Calculated properties

compound & space group & case & theory & remark & result & experimental value \\
\hline
Cs2Mg3Te4 & Ibam & temperature: 300, mass of: Mg, mass: 72.0 & Boltzmann equation in the hybrid HSE06, with Mg's mass set to 72 & - & κC/(κP + κC) at room temperature (phonon BTE, HSE06, mass substitution on one element) 18.52 %; proportion of heat-carrying phonon scattering due to 4-phonon interactions at room temperature (Peierls-Boltzmann equation, HSE06 hybrid functional, one element assigned a different mass) 20.5 %; 50% heat accumulation mean free path Λ50 at room temperature from the Boltzmann transport equation (HSE06, mass substitution on one element) 6.6 nm; a-axis phonon thermal conductivity κph at room temperature from HSE06 Boltzmann transport with one element's mass artificially changed 0.64 W/(m K); HSE06 phonon thermal conductivity in the b direction at room temperature from Boltzmann transport theory with one element's mass artificially altered 0.54 W/(m K); lattice thermal conductivity along the c axis at room temperature (BTE, HSE06) with the atomic mass of one element altered 0.33 W/(m K) & - \\
DyCuGe & P63mc & - & DFT-r2SCAN & - & formation enthalpy -0.8 eV per atom & - \\
AgOs2Pr5 & I4/mcm, no. 140 & - & DFT-PBEsol & 4f moments left out & magnetization M 0.0 μB per atom & - \\
Al2Mg3Se6 & R3, no. 146 & - & DFT-HSE06 & - & volume per atom 27 Å³ per atom & - \\
WNiCa2O6(111) slab & P2_1/c, no. 14 & - & r2SCAN+U & - & surface energy σ 1.2 J m-2 & - \\
CuMn2Sr2As2O2(107) slab & I-4m2, no. 119 & - & DFT-r2SCAN & - & surface energy σ 1.0 J m-2 & - \\
Be3Co2(041) slab & Cmcm, no. 63 & - & DFT-r2SCAN & - & surface energy σ 2.5 J m-2 & - \\
PbSb2O6-type SrSb2O6 & - & - & Boltzmann equation in the hybrid HSE06 & - & highest-to-lowest directional ratio of lattice thermal conductivity κl at room temperature obtained by solving the BTE with HSE06 2.70; lowest directional lattice thermal conductivity at room temperature from the Boltzmann transport equation with HSE06 5.03 W/(m K); mean relative phonon linewidth at room temperature (HSE06) 0.9 %; orientationally averaged κph at room temperature from the BTE with HSE06 force constants 10.75 W/(m K) & - \\
CoCrO4 & Cmcm & - & r2SCAN+U & - & computed electronic band gap 1.8 eV & - \\
GaMn5 & Cmmm, no. 65 & - & DFT-r2SCAN & - & formation enthalpy -0.1 eV per atom & - \\
γ-S3O9 & - & - & r2SCAN+rVV10 & - & volume per atom 14 Å³ per atom & volume 14.34 Å³/atom (diffraction) \\
InYO3 & R-3, no. 148 & - & DFT-HSE06 & - & highest principal lattice thermal conductivity at room temperature from the Peierls–Boltzmann equation with the HSE06 hybrid functional 11.07 W/(m K) & - \\